Q: What does DFT (PBEsol) give for ordered Si$_{1.5}$Ge$_{0.5}$C (Imm2) (+0.8% uniaxial strain along [100])?
A: The largest C–ligand distance in the first coordination shell is 1.936 Å and the mean strain normal to the load axis is -0.173 %.

Task: estimate the PBE+D3 result for rock-salt KBr (Fm-3m).
Answer: calculated band gap 4.5 eV
In the lab, it shows a band gap of 7.3 eV (300 K).

Q: What does DFT (PBEsol) give for 4H-ZnS (-0.75% biaxial strain in the (0001) plane)?
A: The hole eff. mass (directional harmonic avg.) is 0.424 m_0, the strain energy per atom is 1.236 meV atom⁻¹ and the mean in-plane normal stress in the tension-positive convention is -1.187 GPa.
Measurements on unstrained ZnS (phase not stated) find a hole mass of 0.58 m_e (300 K, zincblende and wurtzite not distinguished).

Task: estimate the PET-OMat-S (machine-learned potential) result for Fe3Co2Pd (Cmmm).
Answer: bulk modulus K 165 GPa

Task: estimate the MACE-MPA-0 (machine-learned potential) result for OsMnCoSi (F$\bar{4}$3m) (remark: without LO-TO splitting).
Answer: maximum zone-center phonon frequency (no LO-TO splitting) 291 cm^-1

Q: What does DFT (PBEsol) give for PtNi$_3$GeSi$_3$ (Pm) (-3% uniaxial strain along [100]) (remark: doubtful)?
A: The strain energy per atom is 7.553 meV atom⁻¹.

Task: estimate the rev-vdW-DF2 result for a freestanding sheet of ordered SnS$_{0.5}$Se$_{0.5}$ (+2.4% uniaxial strain along a shortest lattice vector, other dimensions held).
Answer: strain energy per atom 3.418 meV atom⁻¹ and σ$_{2D}$ (uniaxial, tensile positive) 1.056 N/m

Q: What does DFT (PBE) give for La$_2$FeScO$_6$ (R$\bar{3}$) (-3% uniaxial strain along [0001]) (remark: doubtful: the run may have ended in a false, metastable or unconverged electronic or spin state)?
A: The net magnetization is 0.1 μB/atom.

Task: estimate the DFT (PBE) result for Ga$_5$InN$_6$ (P2/m) (remark: doubtful: the gap is so narrow that the bands may be crossed or inverted).
Answer: calculated smallest valence-to-conduction band gap at the same k-point 0.694 eV

Task: estimate the DFT (PBEsol) result for LiHfZr$_2$ (Pmm2) (+1.5% uniaxial strain along [001], other dimensions held).
Answer: density of electronic states g(E) within roughly 0.2 eV on either side of the Fermi level 1.242 states/eV per atom, mean carrier speed at the Fermi energy 2.441 10⁵ m/s, strain energy per atom 0.973 meV atom⁻¹ and stress along the uniaxial loading direction (positive for tension) 1.264 GPa

Q: What does DFT (PBE) give for Ta$_{11}$V$_2$Fe$_6$Co$_7$ (R$\bar{3}$m)?
A: The enthalpy of formation is -0.2 eV per atom.

Q: What does MACE-MPA-0 (machine-learned potential) give for MnSi (F$\bar{4}$3m)?
A: The enthalpy of formation is 0.7 eV per atom.
Experiment gives MnSi (P213) a formation enthalpy of -60 kJ/mol, or -0.311 eV/atom.

Task: estimate the PET-OMat-S (machine-learned potential) result for Ca2FeNbO6 (Pmm2) (remark: without LO-TO splitting).
Answer: maximum zone-center phonon frequency (no LO-TO splitting) 749 cm^-1

Q: What does r2SCAN meta-GGA give for CaSO$_4$ (F$\bar{4}$3m) (-1% uniaxial strain along [111])?
A: The V/N is 25 Å³ per atom.
In the lab, unstrained CaSO4 (Cmcm) shows a volume of 12.72 Å³/atom (diffraction).

Task: estimate the PET-MAD-S 1.6 (machine-learned potential) result for Pb$_2$ZnSe$_3$ (P$\bar{3}$m1).
Answer: minimum optical phonon frequency ω$_{min}$ at the Γ point (imaginary modes negative) -28.08 cm^-1

Q: What does GFN1-xTB (tight binding) give for GaAl$_2$P$_2$As (Cm) (+2% biaxial strain in the (001) plane)?
A: The V/N is 23 Å³ per atom.

Task: estimate the PBE+D2 result for orthorhombic Ti2N2ClBr (Pmm2) (+1.5% biaxial strain parallel to (001)).
Answer: calculated band gap 0.6 eV

Q: What does DFT (PBEsol) give for Cd$_3$SeTe$_2$ (P3m1)?
A: The enthalpy of formation is -0.4 eV per atom.

Task: estimate the PBE+U result for GdRuB4 (Pbam).
Answer: enthalpy of formation -0.6 eV per atom

Task: estimate the DFT (PBEsol) result for Ca2VPtO6 (C2/m).
Answer: enthalpy of formation -2.2 eV per atom

Task: estimate the DFT-LDA result for a freestanding sheet of GaSe (+1% biaxial strain in its plane).
Answer: strain energy per atom 1.846 meV atom⁻¹ and mean in-plane stress (σ$_{xx}$ + σ$_{yy}$)/2 (negative in compression) 0.977 N/m

Q: What does DFT (PBE) give for ordered Sn$_{0.5}$Ge$_{0.5}$ (I$\bar{4}$m2) (at 2 GPa)?
A: The density of electronic states g(E) within roughly 0.2 eV on either side of the Fermi level is 0.412 states/eV per atom and the mean carrier speed at the Fermi energy is 12.82 10⁵ m/s.

Q: What does DFT (PBEsol) give for Mn2SeTe (Cm) (-2% biaxial strain in the (010) plane)?
A: The calculated band gap is 0.7 eV.
In the lab, Mn2SeTe (alloy, P63mc) shows a band gap of 2.7 eV (film, UV-visible optical transmission).

Task: estimate the SevenNet-l3i5 (machine-learned potential) result for Mg$_7$La (P4/mmm) (remark: without LO-TO splitting).
Answer: maximum zone-center phonon frequency (no LO-TO splitting) 204 cm^-1

Task: estimate the DFT (PBEsol) result for RuSe2 (Pnnm) (remark: without LO-TO splitting).
Answer: maximum zone-center phonon frequency (no LO-TO splitting) 289 cm^-1

Task: estimate the DFT (PBEsol) result for Fe3TeO6 (R3).
Answer: density ρ 5.989 g/cm^3, average nearest-neighbor distance 1.982 Å, cell length a 5.220 Å, c lattice constant 13.79 Å and average distance from the Fe site to its 6 nearest neighbors 2.054 Å

Task: estimate the RPBE result for Pb3GeSi2N8 (Pm) (remark: doubtful: it includes the strain energy of another functional's geometry).
Answer: enthalpy of formation 0.4 eV per atom

Task: estimate the r2SCAN+rVV10 result for Y$_4$Te$_3$ (R$\bar{3}$m).
Answer: V/N 30 Å³ per atom

Task: estimate the PBE+D3(BJ) result for TaPtS4 (P2/m).
Answer: V/N 19 Å³ per atom

Task: estimate the DFT (PBEsol) result for KYZr2O6 (P4/mmm).
Answer: calculated band gap 2.7 eV

Task: estimate the DFT (PBE) result for SnGe3 (P-3m1) (+1.5% biaxial strain in the (0001) plane).
Answer: calculated band gap 0.0 eV

Task: estimate the DFT (PBE) result for Al4P2AsSb (R3m).
Answer: V/N 24 Å³ per atom